At the PBEsol level, Cd2SSe in P3m1, no. 156 shows a volume of 26 Å³ per atom. At the MACE-MPA-0 (machine-learned potential) level, SnSi3C4 in P-43m shows a bulk modulus K of 176 GPa. According to r2SCAN, Hf5ZrN6(100) surface in C2/m, no. 12 (6.8 Å thick film) has a ⟨dNN⟩ of 2.198 angstrom, an extent of the slab's atomic coordinates along the surface normal of 4.803 angstrom and a shortest interatomic distance d_min of 2.125 angstrom. According to PBEsol, tungsten at the molybdenum position (6-fold site) in HfMoCN in P3, no. 143 (on 1 of 9 sublattice sites) has a lattice parameter a of 5.262 angstrom, a lattice constant c of 5.834 angstrom, an average distance from the impurity site to the 6 nearest atoms of 2.131 angstrom and a change in cell volume per atom of 0.041 %. According to HSE06, ZrTiO4 in Pmn21 has a computed direct gap Eg,dir of 5.079 eV. When ZrTiO4 (alloy, Pbcn) is measured, the band gap is 3.65 eV (diffuse reflectance at room temperature). According to PBE, neutral antisite vanadium on the tantalum sublattice in VTaC2 in P4/mmm, no. 123 (32 atoms per supercell) has an electronic density of states near the Fermi level (within about 0.4 eV) of 0.486 states/eV per atom. According to PBE, a sheet of Nb4S4TeSe3 (remark: doubtful: it includes the strain energy of another functional's geometry) has a mixing enthalpy ΔH_mix with respect to NbSSe and NbSTe in the same 2D structure of -0.053 meV atom⁻¹. According to r2SCAN, Hf substituting for Ti in a sheet of TiSe2 (25% Hf) (remark: doubtful) has an electronic density of states near the Fermi level (within about 0.4 eV) of 0.148 states/eV per atom. At the MACE-MPA-0 (machine-learned potential) level, TiNbB2(010) surface in Amm2, no. 38 (8.2 Å thick film) shows a surface energy per unit area of 3.1 J m-2. According to revPBE+D3(BJ), HInO2(100) surface in Pmn2_1, no. 31 (6.5 Å thick film) has an IP of 6.6 eV. At the PBE level, HfZrO4(110) surface in I4_1/a, no. 88 (5.4 Å thick film) shows a surface energy per unit area of 1.6 J m-2. At the PBE+U level, chromium at the nickel position in NiO in R-3m, no. 166 (on 1 of 14 sublattice sites) shows a highest spin magnetic moment among all atomic sites of 3.252 μ_B. At the LDA level, hexagonal Gd2O3(0001) surface (5.8 Å thick film) shows an IP of 6.1 eV. At the PBE level, oxygen at the nitrogen position in Zr2AlN MAX phase (on 1 of 8 sublattice sites) shows a lattice parameter a of 3.250 angstrom, a lattice constant c of 14.40 angstrom, an average distance from the impurity site to the 6 nearest atoms of 2.302 angstrom and a change in cell volume per atom of -0.185 %. According to LDA, CsCl-type NiAl(110) surface (14.2 Å thick film) has an electronic density of states near the Fermi level (within about 0.2 eV) of 0.497 states/eV per atom. According to r2SCAN, NbWO4 in P-42_1m, no. 113 has a lattice parameter a of 4.933 angstrom, a lattice constant c of 5.692 angstrom, a calculated density of 8.171 g/cm^3, a ⟨dNN⟩ of 2.000 angstrom and an average bond length from Nb to its 6 closest atoms of 2.080 angstrom. According to PBEsol, ZrPtSi2(010) surface in Pmc2_1, no. 26 (6.9 Å thick film) has a computed band gap of 0.0 eV. At the r2SCAN level, PbSnTe2(110) surface in P4/mmm, no. 123 (12.7 Å thick film) shows an electron affinity (EA) of 3.5 eV. At the r2SCAN level, neutral antisite molybdenum on the iridium sublattice in Mo6IrPt in Pm-3, no. 200 (32-atom cell, μi = μi(pure element)) (remark: doubtful: it includes the strain energy of another functional's geometry) shows an E_f of 0.7 eV. According to PBEsol, the neutral hydrogen interstitial in Zr in Fm-3m, no. 225 (27 atoms per supercell) has an electronic density of states near the Fermi level (within about 0.4 eV) of 1.356 states/eV per atom. According to PBEsol, cubic TiH2 has a volume of 7 Å³ per atom. When it is measured, the volume is 7.25 Å³/atom (diffraction). At the PBEsol level, Zr substituting for Y in YSc2AlN4 in R3m (1 in 4) shows a lattice parameter a of 3.161 angstrom, a lattice constant c of 30.73 angstrom, an average distance from the impurity site to the 6 nearest atoms of 2.246 angstrom and a change in cell volume per atom of -1.339 %. According to LDA, SnGe2O6 in C222, no. 21 (remark: doubtful) has a directionally averaged hole effective mass (harmonic mean) of 3.435 mₑ. According to PBE, TaNb3 in Fm-3m, no. 225 has an electronic density of states near the Fermi level (within about 0.4 eV) of 1.385 states/eV per atom, a highest Gamma-point phonon wavenumber of the calculated cell of 202.9 cm⁻¹ and an enthalpy of mixing ΔH_mix with respect to pure Im-3m niobium and Im-3m tantalum of -1.815 meV atom⁻¹. At the PBE level, W4GaS8(001) surface in F-43m, no. 216 (14.7 Å thick film) shows a WF of 4.6 eV. According to r2SCAN, Mn substituting for Ti in Heusler TiRu2Al in Fm-3m (1 in 8) has a total magnetic moment per cell of 1.557 μ_B and a highest spin magnetic moment among all atomic sites of 3.040 μ_B. At the r2SCAN level, LaSH(100) surface in P4/nmm, no. 129 (12.2 Å thick film) shows an electron affinity (EA) of 2.9 eV. According to PET-MAD-S 1.6 (machine-learned potential), La2Pd2Pt2Ga3Al3 in P-3m1, no. 164 has an E_f of -0.9 eV atom⁻¹. At the optB88-vdW level, a 2D sheet of HfSSe in P2_1/m, no. 11 (N = 2 layers) (remark: doubtful: the result may have an error that comes from the set-up or the analysis) shows an average electron effective mass of 0.41 mₑ. According to PBE+D3, In3AsP2 in Cmc2_1, no. 36 has an average electron effective mass of 0.03 mₑ. At the HSE06@PBE level, Ge2SiN4(010) surface in P2_1/m, no. 11 (7.6 Å thick film) shows a computed direct gap Eg,dir of 2.100 eV. At the PBEsol level, TaNbTe8(100) surface in P422, no. 89 (13.0 Å thick film) shows a WF of 4.7 eV.